Simulation summary

* Ga4AlAs2Sb3 in Imm2: r²SCAN-L (remark: doubtful: it includes the strain energy of another functional's geometry) formation energy -0.3 eV/atom
* AgBi3O6 in No. 10, in the CuBi3O6 lattice: DFT (r2SCAN) (remark: doubtful) hole mass (harmonic mean over directions) 3.807 m_e
* C6H12O6Re2S2 in P-1, at 2 GPa: DFT (LDA) volume 9 Å³/atom [lab value: C6H12O6Re2S2 (P-1) at ambient pressure: volume 11.32 Å³/atom (173 K, diffraction)]
* KReF6 in Fm-3m: SCAN+rVV10 magnetic moment 0.2 μB/atom
* InSiO3 in No. 162, uniaxially strained by -3% along [1-100], zero transverse strain: DFT (r2SCAN) electron effective mass 0.37 m_e
* Sr2SnIrO6 in No. 12: DFT (r2SCAN) magnetic moment 0.1 μB/atom
* Sc3Zn2In in No. 123: DFT-PBEsol lattice constant a 3.309 Å, lattice constant c 10.52 Å, density 5.485 g/cm³, mean distance to the nearest neighbour 2.888 Å
* MgSrCaFeO6 in No. 216: PBEsol+DMFT computed band gap 0.0 eV
* Ni9BiSb2O3 in No. 164, +1.2% shear, axes [0001] and [1-100]: DFT (r2SCAN) density of states within about 0.4 eV of the Fermi level 0.676 states/eV per atom, energy relative to the unstrained cell 0.162 meV/atom, shear stress 0.331 GPa
* Co3Ni5 in No. 123, in the Co3Cu5 lattice: HSE12s magnetic moment 1.4 μB/atom
* Cu3Ti-type Cu3Sn: BEEF-vdW formation energy 0.0 eV/atom [lab value: formation enthalpy -32.8 kJ/mol (orthorhombic Cu3Ti type)]
* TaNb2Si6 in No. 24, I212121 configuration, 67% heteroatomic pairs: hybrid DFT (HSE06) (remark: doubtful: it includes the strain energy of another functional's geometry) formation energy -0.6 eV/atom
* α-Si3N4 in P31c, +5.4% shear strain between [0001] and [11-20]: DFT-PBEsol (remark: doubtful) hole mass (harmonic mean over directions) 1.357 m_e
* Rb2KHg3Bi2 in No. 166, in the Rb2KAu3Bi2 lattice: DFT (r2SCAN) density of states within about 0.2 eV of the Fermi level 0.714 states/eV per atom
* In2O in No. 164: BLYP (remark: doubtful: it relaxed to a cell whose proportions differ from the given one's by over 8%) volume 32 Å³/atom
* Cr2Se3 in No. 163, (0001) biaxial strain, ε_∥ = +3%, ε_⊥ = 0: PBEsol+DMFT largest lasting moment of a d shell in the paramagnet 3.374 μB, largest instantaneous moment of a d shell 3.588 μB
* TiReSTe3 in P3m1: r²SCAN+rVV10 formation energy -0.4 eV/atom
* Pu2SOBr2 in No. 115: hybrid DFT (HSE06) volume 24 Å³/atom
* Zr2ScNi3 in No. 71: DFT-PBEsol formation energy -0.4 eV/atom
* Cd4SnO5 in I4, on the lattice of Cd4ZnO5: SCAN+rVV10 computed smallest direct gap 2.034 eV
* ordered Sc4.5Al1.5N in No. 164: DFT-PBEsol volume 18 Å³/atom
* Lu2ScAuO6 in No. 2: hybrid DFT (HSE06) onset of strong absorption (10 per μm) 4.090 eV, reflectance at 589 nm 14.07 %, refractive index at 589 nm 2.200, extinction coefficient at 589 nm 0.000, refractive index at 193 nm 2.493, extinction coefficient at 193 nm 0.356
* ordered TlAgSe0.5S0.5 in No. 46: MACE-MPA-0 (machine-learned potential) volume 26 Å³/atom
* PbMnZnF6 in No. 149: PBEsol+DMFT computed band gap 5.6 eV